Calculated properties

| Formula | Symmetry | System | Functional | Calculated band gap [eV] | experimental value |
|---|---|---|---|---|---|
| TaPt6Pb | Amm2 | +1% biaxial strain in the (100) plane | HSE12 | 0.00 | - |
| SrPtP$_{6}$ | No. 12 | - | WC | 0.20 | - |
| Sr$_{2}$ZrPdO$_{6}$ | No. 225 | - | TASK | 1.78 | - |
| C$_{4}$H$_{5}$NO$_{4}$Se | No. 2 | +0.8% uniaxial deformation along [010] | HSE06+D3(BJ) | 4.74 | - |
| strontium zirconium selenide | No. 62 | - | HSE03 | 0.70 | - |
| ordered CdSe$_{0.2}$Te$_{0.8}$ | No. 82 | - | LDA | 0.35 | CdSe0.2Te0.8 (alloy, F-43m): band gap 1.43 eV (photoluminescence) |
| NaBaZrNbO$_{6}$ | No. 216 | - | PBEsol | 2.33 | - |
| Pd$_{12}$In$_{3}$Sn | No. 123 | fixed Ag$_{12}$In$_{3}$Sn cell | HSEsol | 0.00 | - |
| MoWCo$_{3}$ | No. 9 | - | HISS | 0.00 | - |
| gallium(III) oxide | No. 62 | +0.75% uniaxial deformation along [100] | HSE06+D3(BJ) | 3.29 | unstrained Ga2O3 (monoclinic, C2/m): band gap 4.9 eV |
| ordered TaTe$_{0.25}$S$_{1.75}$ | No. 160 | - | HSE06 | 0.00 | - |
| C$_{8}$H$_{10}$N$_{2}$O$_{6}$ | No. 1 | - | DD-RSH-CAM | 7.03 | - |
| ordered MgSn$_{0.5}$Ge$_{0.5}$P$_{2}$ | No. 82 | - | QSGW | 2.46 | - |
| TaFeAgO6 | P312 | - | HSE06 | 0.00 | - |
| SrAu$_{2}$P$_{2}$ | No. 139 | fixed SrNi$_{2}$P$_{2}$ cell | HSE06 | 0.00 | - |
| ordered HgS$_{0.25}$Se$_{0.5}$Te$_{0.25}$ | No. 121 | - | HSE06 | 0.00 | - |